Simulation summary

At the PBEsol level, RbAsF4 in C2 shows an a of 8.003 Å, a unit-cell edge length b of 4.722 Å, a unit-cell edge length c of 6.479 Å, a D<sub>calc</sub> of 3.455 g/cm³, a mean nearest-neighbour distance of 2.013 Å and a mean nearest-neighbor distance d<sub>NN</sub>(F) of 1.858 Å.

According to GW (G0W0@PBEsol), macedonite (PbTiO<sub>3</sub>) (uniaxial strain ε = +1% along [100]) has a theoretical VBM–CBM gap of 3.7 eV.

At the MACE-MPA-0 (machine-learned potential) level, Al2 O6 Ti1 Zn1 in R3 shows a shear modulus (VRH average) of 86.68 GPa, a modulus of elasticity (Hill average) of 225.4 GPa, a second-order elastic constant C<sub>11</sub> of 354.0 GPa, a second-order elastic constant C<sub>12</sub> of 160.8 GPa, a second-order elastic constant C<sub>13</sub> of 94.25 GPa and a second-order elastic constant C<sub>33</sub> of 303.6 GPa.

According to OFR2, hcp Au in P6<sub>3</sub>/mmc (uniaxial strain ε = -1% along [11-20]) has a cell volume per atom of 17 A^3/atom. In the lab, unstrained Au (P63/mmc) shows a volume of 17.77 Å³/atom (diffraction).

According to HSE06+D3, Hf1 S3 in P2<sub>1</sub>/m has a cell volume per atom of 21 A^3/atom.

At the vdW-DF-cx level, Pt1 Se3 Ta1 Te1 in Cm (remark: doubtful: the average over energy may be far from the value at the Fermi level itself, and can even change the other way) shows a near-Fermi-level density of states (DOS, window half-width ≈ 0.2 eV) of 0.578 states/eV per atom.

At the r²SCAN level, Fe2 Ni3 Pt1 in P4/mmm (remark: without LO-TO splitting) shows a top zone-centre optical mode of 286 cm⁻¹.

According to PBEsol, ordered In<sub>0.75</sub>Al<sub>0.25</sub>As<sub>0.5</sub>Sb<sub>0.5</sub> in Cmm2 (uniaxial strain ε = +1% along [010]) has a cell volume per atom of 30 A^3/atom.

At the TM level, CaMgYWO6 in Cm shows an E<sub>f</sub> of -2.7 eV per atom.

At the r²SCAN level, MnPt3O6 in Cmmm (remark: not the ground state) shows a cell volume per atom of 11 A^3/atom.

According to PBEsol, ordered Al<sub>2</sub>Ge<sub>0.5</sub>Si<sub>0.5</sub>O<sub>5</sub> in Amm2 (remark: without LO-TO splitting) has a top zone-centre optical mode of 934 cm⁻¹.

According to PBEsol+DMFT, Ga2 La1 Pd2 Sc1 in P-3m1 has a maximum long-time d-shell magnetic moment in the paramagnetic phase of 0.013 μB, a largest equal-time local magnetic moment of any d shell of 0.772 μB and a quasiparticle mass renormalization of 1.005.

According to r²SCAN, C3 V2 W2 in Imm2 has a D<sub>calc</sub> of 11.23 g/cm³, a mean nearest-neighbour distance of 2.034 Å, an a of 4.208 Å, a unit-cell edge length b of 4.247 Å, a unit-cell edge length c of 8.369 Å and a first-shell ⟨d⟩ at the V site of 2.082 Å.

At the PET-OMAD-S (machine-learned potential) level, Ti10CdIn in C2/m (-3% uniaxial strain along [100], other dimensions held) (remark: doubtful: it relaxed to a cell whose proportions differ from the given one's by over 8%) shows an elastic strain energy of 6.339 meV/atom and a stress along the uniaxial loading direction (positive for tension) of -3.975 GPa.

At the r²SCAN level, ordered Cs<sub>0.5</sub>Rb<sub>0.5</sub>LaO<sub>2</sub> in P-6m2 (biaxially strained by +3% in the (0001) plane) shows a frequency of the lowest Γ-point optical mode (negative values denote imaginary frequencies) of 33.17 cm⁻¹, an average high-frequency dielectric constant of 3.695, a zero-frequency electronic refractive index (directional average) of 1.922 and an optical birefringence (extraordinary minus ordinary) of -0.133.

At the r²SCAN+SOC level, Au2 Ca4 P4 Pd1 Pt1 in Imm2 (remark: doubtful) shows a near-Fermi-level density of states (DOS, window half-width ≈ 0.4 eV) of 0.258 states/eV per atom.